Simulation summary

Formula & Space group & System & measured & Functional & Remark & Result \\
\hline
CdZn2SeTe2 & P3m1 & - & - & HSE06 & - & V/N 29.0 A^3/atom \\
C₅FeSe₅ & C2/c & +2% (100) biaxial strain, out-of-plane dimension fixed & - & r²SCAN & - & CBM effective mass 2.83 m_e \\
BN & P-6m2 & +3% uniaxial strain along [1-100], other dimensions held & unstrained BN (P-6m2): optical gap 6.04 eV (deep-UV cryogenic micro-photoluminescence of the exciton) & HSE06 & - & theoretical bandgap energy 5.51 eV \\
ordered NiBr₀.₅Cl₁.₅ & P1 & P1 configuration, 36% heteroatomic pairs & - & r2SCAN+rVV10 & - & V/N 21.0 A^3/atom \\
SrCaAs₄O₈ & Cm & - & - & r2SCAN+D3(BJ) & - & volumetric mass density 4.113 g/cm^3; mean nearest-neighbour distance 1.861 Å; cell parameter a 18.08 Å; lattice parameter b 4.068 Å; c 6.187 Å; lattice angle β of the conventional cell 99.70 degrees \\
CrPt₄RhP & P4/mmm & - & - & PBEsol & - & volumetric mass density 15.80 g/cm^3; mean nearest-neighbour distance 2.513 Å; cell parameter a 3.863 Å; c 6.804 Å; average distance from the Rh site to its 12 nearest neighbors 2.733 Å \\
Fe₂Pd₅ & C2/c & uniaxial strain ε = -1.6% along [010] & - & PBEsol & - & near-Fermi-level density of states (DOS, window half-width ≈ 0.4 eV) 0.853 states/eV per atom; electron spin polarization in an energy window around E_F -54.39 %; largest atomic spin magnetic moment 3.127 Bohr magnetons; strain energy per atom 2.101 meV atom⁻¹; uniaxial stress (+ tensile, − compressive) -3.127 GPa \\
NaGaS₂ & I4̄2d & - & - & PET-OMAD-S (machine-learned potential) & - & frequency of the lowest Γ-point optical mode (negative values denote imaginary frequencies) 83.24 cm^-1 \\
MnGa₂Se₄ & I4̄ & [001] axis strained by +1%, remaining dimensions unchanged & - & LDA & - & net magnetic moment μ 0.71 μB per atom \\
Mg₂Pb₂SbPAs₂ & P1 & - & - & r2SCAN-L & doubtful: the gap is so narrow that the bands may be crossed or inverted & theoretical minimum direct band gap 0.064 eV \\
PrVO₃ & Pm3̄m & - & PrVO3 (P21/c): ordered moment 1.62 μB (single crystal, for Pr, 10 K, single-crystal neutron diffraction) & PBEsol+U+SOC & - & near-Fermi-level density of states (DOS, window half-width ≈ 0.2 eV) 0.549 states/eV per atom; largest atomic spin magnetic moment 0.461 Bohr magnetons; largest absolute orbital contribution to an atom's magnetic moment 0.569 Bohr magnetons \\
Ge7Si2C & R3m & at 3 GPa & - & HSE06 & - & near-Fermi-level density of states (DOS, window half-width ≈ 0.2 eV) 0.043 states/eV per atom \\
YSi₂ & Cmcm & - & - & PBEsol & - & near-Fermi-level density of states (DOS, window half-width ≈ 0.2 eV) 0.452 states/eV per atom \\
ScTiNi₂ & P4/mmm & - & - & r2SCAN-L & doubtful: it includes the strain energy of another functional's geometry & formation enthalpy -0.42 eV per atom \\
CO₂ phase III & - & at a pressure of 4 GPa & - & PBEsol+D3 & - & CBM effective mass 1.25 m_e \\
Mo₂TiSe₃Te₃ & Cm & - & - & r2SCAN+rVV10 & - & average distance from the Mo site to its 6 nearest neighbors 2.646 Å \\